Computed values

According to HSE06, monoclinic C13H17NO4S in No. 4 has a calculated bandgap energy of 5.28 eV.
According to HSE06, TlI in Cmcm has a calculated bandgap energy of 2.62 eV. Experiment gives it a band gap of 2.87 eV (single crystal, 2 K, polarised reflectance).
According to HSE06, TmAgTe2 in P-3m1 (remark: 4f levels left out) has a calculated bandgap energy of 1.18 eV.
According to HSE06, Cs2K2SI2 in I4/mmm has a calculated bandgap energy of 2.52 eV.
At the HSE06 level, cubic AmNaCs2I6 in No. 225 shows a calculated bandgap energy of 1.71 eV.
According to HSE06, LaAu2AlSi in P4/nmm has a calculated bandgap energy of 0.00 eV.
At the r²SCAN level, trigonal Ca2Sr2Ba5 in No. 164 shows a calculated bandgap energy of 0.00 eV.
According to HSE06, C7H12Cl3CuNO in P-1 has a calculated bandgap energy of 3.37 eV.
According to HSE06, trigonal Cs3H2Br in No. 164 has a calculated bandgap energy of 3.70 eV.
According to HSE06, orthorhombic La6N4Te in No. 63 has a calculated bandgap energy of 0.00 eV.
At the HSE06 level, orthorhombic Ba3GeAs4 in No. 62 shows a calculated bandgap energy of 1.16 eV.
At the r²SCAN level, tetragonal Sm3Cu2CmO8 in No. 99 (remark: 4f levels left out) shows a calculated bandgap energy of 0.00 eV.
At the GW (G0W0 from r2SCAN) level, rhombohedral zinc metatitanate in No. 167 shows a calculated bandgap energy of 4.15 eV. Experiment gives ZnTiO3 (R-3) a band gap of 3.06 eV.
At the HSE06 level, monoclinic WNaF5 in No. 15 shows a calculated bandgap energy of 2.59 eV.
At the HSE06 level, orthorhombic Zr2AgF11 in No. 72 shows a calculated bandgap energy of 2.81 eV.
At the HSE06 level, triclinic Ir3Sc12Br16 in No. 2 shows a calculated bandgap energy of 0.21 eV.